DFT results

In experiments on undoped O4Sn2Ti (P42/mbc), the band gap is 1.5 eV (powder, surface photovoltage spectroscopy). With hybrid DFT (HSE06), we obtain for As(Ti) in O4Sn2Ti [No. 135] (1 out of 4) (remark: doubtful: the k-mesh, or the interpolation on it, may be too coarse) a computed largest spacing between adjacent energy levels near the Fermi level of 0.808 eV, a total spin moment m_s of the cell of 0.000 Bohr magnetons and a highest spin magnetic moment among all atomic sites of 0.000 Bohr magnetons.
In experiments on In0.8Ga0.2As (alloy, zinc blende, F-43m), the band gap is 0.51 eV (film, 300 K, photoluminescence). With HSE03, we obtain for Ga(In)^{0} (site 1 of 2) in As5GaIn4 [No. 119] (periodic cell with 30 atoms) a computed largest spacing between adjacent energy levels near the Fermi level of 0.262 eV and a computed energy separation between the highest filled and lowest empty states of 0.262 eV.
Measurements on O3SrTi (I4/mcm) find a band gap of 3.2 eV (single crystal, 4.2 K, spectroscopic ellipsometry). With hybrid DFT (HSE06), we obtain for tetragonal O3SrTi a computed largest spacing between adjacent energy levels near the Fermi level of 3.456 eV and a computed energy separation between the highest filled and lowest empty states of 3.456 eV.
With hybrid DFT (HSE06), we obtain for Pt substituting for Li in RbLiCrO4 [P63] (1 in 6) a computed largest spacing between adjacent energy levels near the Fermi level of 2.505 eV, a computed energy separation between the highest filled and lowest empty states of 2.505 eV, a total spin moment m_s of the cell of 1 Bohr magnetons and a highest spin magnetic moment among all atomic sites of 1.008 Bohr magnetons.
With DFT (r2SCAN), we obtain for Ge(P) (next to 2 Al and 2 B) in Al3B2GaP6 [No. 5] (1 out of 18) a computed largest spacing between adjacent energy levels near the Fermi level of 0.310 eV and a computed energy separation between the highest filled and lowest empty states of 0.077 eV.
With hybrid DFT (HSE06), we obtain for ZrSnPtS6 [Cm] a computed largest spacing between adjacent energy levels near the Fermi level of 1.956 eV and a computed energy separation between the highest filled and lowest empty states of 1.956 eV.
As measured, GeMg2O4 (spinel, Fd-3m) has an optical gap of 5.1 eV (film, spectroscopic ellipsometry). Calculations on V(Ge)^{0} in GeMg2O4 [No. 70] (periodic cell with 28 atoms) with DD-r2SCANH (remark: doubtful) yield a computed largest spacing between adjacent energy levels near the Fermi level of 4.135 eV.
With DD-RSH-CAM, we obtain for F(O) in rhombohedral ClOY (1 out of 8) a computed largest spacing between adjacent energy levels near the Fermi level of 4.894 eV, a computed energy separation between the highest filled and lowest empty states of 2.697 eV, a total spin moment m_s of the cell of 1 Bohr magnetons and a highest spin magnetic moment among all atomic sites of 0.104 Bohr magnetons.
With DFT-LDA, we obtain for O(i)^{0} in KTl [No. 64] (periodic cell with 24 atoms) a computed largest spacing between adjacent energy levels near the Fermi level of 0.206 eV and a computed energy separation between the highest filled and lowest empty states of 0.206 eV.
Calculations on Se4SnTi [No. 13] with HSE06+D3(BJ) yield a computed largest spacing between adjacent energy levels near the Fermi level of 0.372 eV and a computed energy separation between the highest filled and lowest empty states of 0.372 eV.
Calculations on O5SiSr3 [No. 130] with hybrid DFT (HSE06) yield a computed largest spacing between adjacent energy levels near the Fermi level of 5.496 eV and a computed energy separation between the highest filled and lowest empty states of 5.496 eV.
Calculations on V(Ti)^{0} (site 2 of 2) in S4SnTi [No. 156] (periodic cell with 36 atoms) with HSE06+D3(BJ) yield a computed largest spacing between adjacent energy levels near the Fermi level of 1.286 eV and a computed energy separation between the highest filled and lowest empty states of 1.286 eV.